compound  space group  theory  volume [Å³ per atom]  observed
cubic Ca2PtCd  Fm-3m  r²SCAN  23.5  -
KAlSi2O6  P21  r²SCAN  15.0  KAlSi2O6 (I41/a): volume = 14.43 Å³/atom (diffraction)
orthorhombic TlBiO2  Pmm2  HSE06  22.3  -
monoclinic Li2FeInO4  Pm  r²SCAN  11.8  -
orthorhombic Cs2CaSiO4  Pnma  r²SCAN  19.0  -
cubic LuRh2In  Fm-3m  r2SCAN+rVV10  17.1  -
BaCu2P4  Fddd  r²SCAN  18.8  -
tetragonal SnBiPo  P4/nmm  r²SCAN  34.1  -
hexagonal LuBr3  P63/mmc  r2SCAN+rVV10  36.5  -
tetragonal Ba2ZnH2  I4/mmm  r2SCAN+rVV10  26.4  -
MnFe2As  Fm-3m  r²SCAN  11.7  -
rhombohedral Y2MgCBr4  R-3m  r2SCAN+rVV10  24.6  -
tetragonal CsHgCl3  I4/mmm  r2SCAN+rVV10  30.1  CsHgCl3 (P21/c): volume = 31.11 Å³/atom (diffraction)
NaPtH2  P4/mmm  r²SCAN  11.1  -
tetragonal TlSbS4  P4/nbm  rev-vdW-DF2  23.7  -
tetragonal Ta5Mo2  I4/mmm  r²SCAN  17.2  -